Task: estimate the RPBE result for MnFeCoNi2 in Pc, #7 (2:2 superlattice).
Answer: net magnetization 1.8 Bohr magnetons per atom

Task: estimate the rev-vdW-DF2 result for a two-dimensional crystal of cobalt ditelluride (CoTe2) (double layer, interlayer rotation 180°, Te–Te eclipsed across the interface).
Answer: theoretical bandgap energy 0.0 eV

Q: What does GGA-PBE give for FeCo2CSn in P4/mmm, #123?
A: The net magnetization is 0.5 Bohr magnetons per atom.

Task: estimate the HSEsol result for a two-dimensional crystal of SbGaSe2S (bilayer, one layer rotated by 180°, Se directly above Sb) (remark: doubtful).
Answer: CBM depth below vacuum 4.7 eV

Q: What does HSE06@PBE give for AgInTe2 in I-42d?
A: The theoretical bandgap energy is 1.0 eV.
When it is measured, the band gap is 0.96 eV (chalcopyrite).

Q: What does r²SCAN give for HfZrSiGeO8 in I-4 (1 + 1 superlattice) (remark: doubtful)?
A: The electron effective mass is 1.85 m_0.

Q: What does GGA-PBEsol give for elemental chromium (Cr) in Im-3m, #229?
A: The theoretical bandgap energy is 0.0 eV.
When Cr (Im-3m) is measured, the band gap is 0 eV (bcc, a metal, no gap).

Q: What does MACE-MPA-0 (machine-learned potential) give for CoNiGe4 in R-3m, #166?
A: The bulk modulus is 124 GPa.

Task: estimate the PET-MAD-S 1.6 (machine-learned potential) result for Cr3Si-type Mo3Al.
Answer: heat of formation -0.2 eV/atom

Task: estimate the rev-vdW-DF2 result for SnGe3S2Se2 in Pm, #6.
Answer: mean nearest-neighbour (NN) distance of selenium for a coordination number of 3 2.639 angstrom

Task: estimate the r2SCAN+rVV10 result for VMoSSeTe2 in P3m1, #156 (2:2 superlattice).
Answer: density of electronic states g(E) within roughly 0.4 eV on either side of the Fermi level 0.221 states/eV per atom, spin polarization around the Fermi energy -16.90 % and largest on-site spin moment 1.045 Bohr magnetons

Q: What does LDA give for matlockite-type BaFBr in P4/nmm?
A: The average high-frequency dielectric constant is 3.276, the polarization-averaged long-wavelength refractive index is 1.810 and the extraordinary minus ordinary refractive index is -0.025.
In experiments on it, the refractive index is 1.738 (powder, at 589 nm, in the basal plane, grain immersion in white light).

Task: estimate the GGA-PBE result for Hg2MgZnSe2Te2 in Pmm2, #25 (1:1 superlattice).
Answer: mean nearest-neighbour (NN) distance of magnesium for a coordination number of 4 2.702 angstrom

Task: estimate the r²SCAN result for KTlTeCl6 in R-3m, #166 (2:2 superlattice).
Answer: mh* (harmonic average over directions) 2.221 m_0

Q: What does vdW-DF-C09 give for a two-dimensional crystal of WSeTe (remark: doubtful)?
A: The ionization potential (IP) is 5.5 eV.

Task: estimate the GW (G₀W₀@PBE) result for MoSSe in P63mc, #186.
Answer: theoretical bandgap energy 1.1 eV
When MoSSe (P3m1) is measured, the band gap is 1.96 eV (film, 1 layer, 13 K, scanning tunnelling spectroscopy).

Q: What does PET-OMat-S (machine-learned potential) give for Cu2RhNiAl4 in Pmm2?
A: The heat of formation is -0.5 eV/atom.

Q: What does GGA-PBEsol give for CsGeI2Br in Pmmm?
A: The heat of formation is -1.0 eV/atom.

Q: What does rSCAN give for Nb6GaSb in Pm-3, #200 (1:1 superlattice) (remark: doubtful)?
A: The density of electronic states g(E) within roughly 0.4 eV on either side of the Fermi level is 1.000 states/eV per atom.

Q: What does r2SCAN+D4 give for LiAg in R-3m, #166 (1:1 superlattice)?
A: The atomic volume is 16 Å³/atom.
When LiAg (Pm-3m) is measured, the volume is 15.90 Å³/atom (diffraction).

Q: What does LDA give for Sn2SSe in R-3m?
A: The atomic volume is 24 Å³/atom.

Task: estimate the SCAN result for Co2GeSi in P21/m.
Answer: density of electronic states g(E) within roughly 0.4 eV on either side of the Fermi level 0.335 states/eV per atom, spin polarization around the Fermi energy -13.50 % and largest on-site spin moment 0.677 Bohr magnetons

Q: What does LDA give for B2PSb in R3m, #160?
A: The atomic volume is 14 Å³/atom.

Task: estimate the TPSS result for PbSiSn2 in R3m, #160.
Answer: density of electronic states g(E) within roughly 0.4 eV on either side of the Fermi level 0.186 states/eV per atom

Q: What does BLYP give for Mo2P2O in R-3m, #166?
A: The heat of formation is -0.6 eV/atom.

Task: estimate the SevenNet-0 (machine-learned potential) result for Li2TaNbO6 in R3, #146.
Answer: atomic volume 11 Å³/atom

Q: What does r²SCAN give for ordered Al0.5Ga0.5Sb in P3m1, #156 (3:3 superlattice)?
A: The theoretical bandgap energy is 0.6 eV.

Q: What does GGA-PBEsol give for HfZrTi2O8 in P21, #4 (2:2 superlattice) (remark: doubtful)?
A: The mh* (harmonic average over directions) is 1.686 m_0.

Task: estimate the PET-OMat-S (machine-learned potential) result for NbMo3 in R-3m, #166.
Answer: heat of formation -0.1 eV/atom

Task: estimate the r²SCAN result for YNbN2Se in P-6m2, #187 (remark: doubtful).
Answer: density of electronic states g(E) within roughly 0.4 eV on either side of the Fermi level 0.086 states/eV per atom

Task: estimate the r²SCAN result for HfTiN2 in C2/m.
Answer: heat of formation -2.0 eV/atom

Task: estimate the PET-MAD-S 1.6 (machine-learned potential) result for BaSrZn2N2F2 in P21/m, #11 (2:2 superlattice).
Answer: heat of formation -1.8 eV/atom